Computed values

GGA-PBEsol gives BPdTa2 (Cmcm) a formation energy from the elements of -0.59 eV atom⁻¹.

r2SCAN+U gives As2CsMnNaO6 (P21) an energy above the lowest-energy combination of other phases of 33 meV per atom.

r²SCAN predicts that HgNiPd5RuSc8 (P4/nmm) has a mass density of 7.26 g/cm3, an energy above the lowest-energy combination of other phases of 53 meV per atom, a cohesive energy Ec of 4.74 eV atom⁻¹ and a DOS at EF of 0.60 per eV per atom.

r²SCAN predicts that HgW7Si14N28 (P-6) has a mean atomic volume of 14.0 Å³/atom.

r²SCAN gives O8Sr6Zr (Fm-3m) a mass density of 4.74 g/cm3, an energy above the lowest-energy combination of other phases of 19 meV per atom and a cohesive energy Ec of 5.77 eV atom⁻¹.

r²SCAN gives CoNi2 (R-3m) a shear elastic modulus of 95 GPa and a Young modulus of 249 GPa.

r2SCAN+rVV10 gives Mg3Sc6Se2Te14Zr2 (R3m) a mass density of 4.92 g/cm3, an energy above the lowest-energy combination of other phases of 35 meV per atom and a cohesive energy Ec of 4.35 eV atom⁻¹.

r2SCAN+rVV10 gives Ca2MgTeSe2 (Immm) a mass density of 4.18 g/cm3, an energy above the lowest-energy combination of other phases of 62 meV per atom and a cohesive energy Ec of 4.21 eV atom⁻¹.

r²SCAN predicts that Th2SnO5 (P21/m) has a magnetization M of 0.00 μ_B/atom.

r²SCAN predicts that Ir3Y5 (P63/mcm) has a magnetization M of 0.00 μ_B/atom.

r²SCAN predicts that Cu3ILa4Si3 (P-6m2) has a formation energy from the elements of -0.82 eV atom⁻¹.

HSEsol predicts that Mg2CdSeS2 (Cmc21) has a computed smallest direct band-gap energy Eg,dir of 3.34 eV, a computed electronic band gap Eg with SOC included of 3.27 eV, a mass density of 3.49 g/cm3 and an energy above the lowest-energy combination of other phases of 61 meV per atom.

r²SCAN predicts that Sc2Zr10Ga4C7Br (R-3m) has a mass density of 6.12 g/cm3, a cohesive energy Ec of 6.39 eV atom⁻¹ and a DOS at EF of 0.277 per eV per atom.

r²SCAN predicts that Ca2PbY2O4(BO3)2 (P21/c) has a magnetization M of 0.00 μ_B/atom.

r²SCAN predicts that LiMgSn2Ta3WO16 (P1) has a mean atomic volume of 11.4 Å³/atom.

r2SCAN+rVV10 predicts that a (10-12)-oriented surface of Ag2BaGeS4 (P3121) has a surface energy per unit area of 0.58 J/m2.

r²SCAN predicts that Ag2F5H4I4Rb3 (P-42m) has a shear elastic modulus of 6 GPa and a Young modulus of 17 GPa.

r2SCAN+rVV10 gives Mo6Tc3Tl (P4/nmm) a formation energy from the elements of 0.10 eV atom⁻¹.

r²SCAN predicts that B30BiHgSc5Zr11 (P3m1) has a mass density of 6.12 g/cm3, an energy above the lowest-energy combination of other phases of 38 meV per atom, a cohesive energy Ec of 6.61 eV atom⁻¹ and a DOS at EF of 0.18 per eV per atom.

r²SCAN predicts that Co5Ir (R-3m) has a computed energy band gap of 0.00 eV.

r²SCAN gives a (111)-oriented surface of GaNiSn (F-43m) (non-spin-polarized) a surface energy per unit area of 0.99 J/m2.

vdW-DF3-opt2 gives H2O2Pb4S5Sr2 (C2) a mass density of 6.16 g/cm3.

r2SCAN+rVV10 predicts that Cs2MgTe2 (P42/mcm) has a shear elastic modulus of 6 GPa and a Young modulus of 16 GPa.

r²SCAN predicts that CoI3Ir2Te3 (P42/mmc) has a maximum atomic magnetic moment μ_max of 2.04 μB, a μ_0M_s of 0.00 T and an energy advantage of parallel spin alignment over the best alternative arrangement of -76 meV per magnetic atom.

r²SCAN gives SrTa2N2 (R-3m) a magnetization M of 0.00 μ_B/atom.

r2SCAN+rVV10 predicts that a neutral S vacancy in Lu3CuS5 (P2/m) (S-rich) has a formation energy E_f of 3.03 eV.

r2SCAN+rVV10 predicts that LaSe3Y (Pnma) has a mass density of 5.57 g/cm3, an energy above the lowest-energy combination of other phases of 8 meV per atom and a cohesive energy Ec of 5.61 eV atom⁻¹.

an estimate of Ce³⁺'s light (r2SCAN+U ΔSCF and a learned potential's force constants) gives BaSr(CN2)2 (P4/nbm) a Ce(III) luminescence Stokes shift (est.) of 0.34 eV and an estimated bandwidth of each component of the Ce³⁺ emission doublet at 300 K of 232 meV.

r²SCAN gives rhombohedral nickel subsulfide a mean atomic volume of 13.1 Å³/atom. When it is measured, the volume is 13.50 Å³/atom (diffraction).

r²SCAN predicts that Ga2Ir2Si (Pbcn) has a mean atomic volume of 14.9 Å³/atom.

GW (G₀W₀@HSE06) predicts that ZrAl4C4 (P-3m1) (start: HSE06) has a computed energy band gap of 0.65 eV.

HSEsol gives ordered Cs2NaLiCuGaSe2.5S1.5 (C2) a formation energy from the elements of -1.12 eV atom⁻¹.